Calculated properties

According to DFT (PBEsol), trigonal Ga3In3As2Sb4 (P3m1, trigonal) has an elastic stiffness coefficient c44 of 22.93 GPa, a Poisson's ratio from the Hill-averaged bulk and shear moduli of 0.280, a calculated Vickers hardness (empirical relation) of 3.871 GPa, a longitudinal wave speed c_L in a polycrystal of 3.874 km/s, a speed of sound (shear waves, polycrystal) of 2.143 km/s and a Debye temperature derived from elastic moduli of 230.0 K.
According to DFT (PBEsol), orthorhombic Co2MoTa (Pmmm, orthorhombic) has a softest optical mode frequency at q = 0 (negative if unstable) of 81.35 cm^-1, an EPC constant λ of 0.708 and an electron mean free path at 300 K of 4.676 nm.
According to DFT (LDA), tetragonal AlGa2BP4 (P-42m, tetragonal) (remark: without LO-TO splitting) has a highest optical phonon frequency at Γ of 601 cm^-1.
At the PET-OMAD-S (machine-learned potential) level, 3R-CuLaO2 ((0001) plane strained biaxially by +1.2%) shows a softest optical mode frequency at q = 0 (negative if unstable) of 81.44 cm^-1.
Measurements on unstrained PtAl2 (Fm-3m) find a volume of 17.20 Å³/atom (diffraction). At the MEAM (force field) level, CaF2-type platinum dialuminide (-2.4% uniaxial deformation along [001]) shows a V/N of 17.7 A^3/atom.
According to DFT (PBEsol), tetragonal Nb3TiC2N2 (P4/mmm, tetragonal) has a V/N of 10.5 A^3/atom.
At the PET-OMAD-S (machine-learned potential) level, V2Al3 (C2/m) shows a V/N of 14.2 A^3/atom.
At the MACE-MPA-0 (machine-learned potential) level, monoclinic TiZrSr2O6 (Pm, monoclinic) shows an incompressibility of 62 GPa.
According to DFT (r2SCAN), orthorhombic AlGaAsSb (Pmm2, orthorhombic) ((001) plane strained biaxially by -0.5%) has a V/N of 25.8 A^3/atom.
At the PET-OMat-S (machine-learned potential) level, tetragonal Zn2CuAg (I-4m2, tetragonal) shows an enthalpy of formation of -0.04 eV atom⁻¹.
At the SevenNet-l3i5 (machine-learned potential) level, orthorhombic ZnGa2In (Pmmm, orthorhombic) (remark: doubtful: it relaxed to a cell whose proportions differ from the given one's by over 8%) shows a Voigt–Reuss–Hill shear modulus of 4.40 GPa, a Hill Young's modulus E_H of 12.79 GPa, a Poisson's ratio from the Hill-averaged bulk and shear moduli of 0.455, a longitudinal wave speed c_L in a polycrystal of 2.845 km/s, a speed of sound (shear waves, polycrystal) of 0.821 km/s and a Debye temperature derived from elastic moduli of 102.1 K.
According to DFT (PBEsol), hexagonal ZnZr2C (P63/mmc, hexagonal) has an elastic stiffness coefficient c33 of 177.0 GPa, an elastic stiffness coefficient c44 of 13.96 GPa and a Poisson's ratio from the Hill-averaged bulk and shear moduli of 0.362.